{"formula": "rhombohedral Pb5Si8C", "sg": "R3m, No. 160", "xc": "PBEsol", "average volume per atom [Å^3/atom]": 21.9}
{"formula": "cubic MgZnC", "sg": "F-43m, No. 216", "xc": "HSE06", "average volume per atom [Å^3/atom]": 12.1}
{"formula": "cubic RhSn", "sg": "P213, No. 198", "experiment": "volume 16.92 Å³/atom (diffraction)", "xc": "PBEsol", "average volume per atom [Å^3/atom]": 16.9}
{"formula": "monoclinic PdPtB", "sg": "Cm, No. 8", "xc": "PET-MAD-S 1.6 (machine-learned potential)", "average volume per atom [Å^3/atom]": 13.0}
{"formula": "tetragonal Ba2Pb4HfO8", "sg": "I4/mmm, No. 139", "case": "under 9 GPa", "xc": "PBEsol", "average volume per atom [Å^3/atom]": 17.2}
{"formula": "CuAu-type NbIr", "case": "uniaxially strained by -2% along [001]", "experiment": "unstrained NbIr (P4/mmm): volume 15.67 Å³/atom (diffraction)", "xc": "r²SCAN", "average volume per atom [Å^3/atom]": 15.8}
{"formula": "hexagonal ZrTaGaC", "sg": "P63mc, No. 186", "xc": "PBEsol", "average volume per atom [Å^3/atom]": 15.1}
{"formula": "trigonal ScGe2BiTe5", "sg": "P3m1, No. 156", "xc": "r²SCAN+rVV10", "average volume per atom [Å^3/atom]": 29.7}
{"formula": "tetragonal Ru2FeNiAl4", "sg": "P4mm, No. 99", "xc": "HSE06", "average volume per atom [Å^3/atom]": 12.9}
{"formula": "tetragonal Ni3Ga", "sg": "I4/mmm, No. 139", "case": "uniaxially strained by -1.5% along [110]", "xc": "PET-MAD-S 1.6 (machine-learned potential)", "average volume per atom [Å^3/atom]": 11.0}
{"formula": "tetragonal barium difluoride (BaF2)", "sg": "P4/nmm, No. 129", "experiment": "BaF2 (Fm-3m): volume 19.86 Å³/atom (diffraction)", "xc": "HSE06", "average volume per atom [Å^3/atom]": 18.4}
{"formula": "InGa3P2Sb2", "sg": "Cmm2", "case": "-1.5% uniaxial strain along [100]", "xc": "N12", "average volume per atom [Å^3/atom]": 25.1}
{"formula": "orthorhombic IrCr2SbO8", "sg": "Cmmm, No. 65", "xc": "MACE-MPA-0 (machine-learned potential)", "average volume per atom [Å^3/atom]": 11.0}
{"formula": "triclinic Si6CSn4Ge", "sg": "P1, No. 1", "case": "-0.5% biaxial strain parallel to (010)", "xc": "r²SCAN", "average volume per atom [Å^3/atom]": 22.3}
{"formula": "tetragonal carbon diselenide (CSe2)", "sg": "P42/mnm, No. 136", "xc": "optB88-vdW", "average volume per atom [Å^3/atom]": 30.4}
{"formula": "trigonal TlMgSbBr6", "sg": "P312, No. 149", "xc": "PBEsol", "average volume per atom [Å^3/atom]": 33.9}